Calculated properties

AuIn5Se8 (F-43m) | optB88-vdW | N(E) within ~0.4 eV of EF 0.266 states/eV per atom
ZrNbCN (P4/mmm), +2.4% biaxial strain in the (001) plane | PET-OMat-S (machine-learned potential) | strain energy 24.08 meV per atom | average in-plane stress (tensile positive) 12.82 GPa
Ca2SnO4 (Pbam), -0.5% uniaxial strain along [001] | PBE+D3 | atomic volume 13 Å³/atom; vs experimental value: unstrained Ca2SnO4 (Pbam): volume 13.02 Å³/atom (diffraction)
PdCuSnBi (P3m1) | MACE-MPA-0 (machine-learned potential) | Voigt–Reuss–Hill shear modulus 21.25 GPa | Young's modulus (Voigt–Reuss–Hill average) 58.19 GPa | C11 97.15 GPa | C12 72.15 GPa | C13 52.68 GPa | C33 117.1 GPa
β-Ag2Te, -0.8% biaxial strain in the (010) plane | PBE | strain energy 0.887 meV per atom | average in-plane stress (tensile positive) -0.754 GPa
CdZnSeTe (R3m), +1.5% uniaxial strain along [1-100] | r2SCAN (remark: without LO-TO splitting) | highest-frequency Γ mode without LO–TO splitting 204 1/cm
ScCuS2 (P3m1), at 1.5 GPa | PBE | lattice parameter a 3.734 Å | unit-cell edge length c 5.990 Å | density 3.963 g/cm^3 | average nearest-neighbor distance 2.346 Å | distance from copper to the closest atom in its first coordination shell 2.265 Å | longest Cu bond length in the first coordination shell 2.310 Å; vs experimental value: ScCuS2 (P3m1) at ambient pressure: a = 3.733, c = 6.098 Å (diffraction)
GaSe, two-dimensional structure, +2% biaxial strain in its plane | LDA | ionization energy 6.0 eV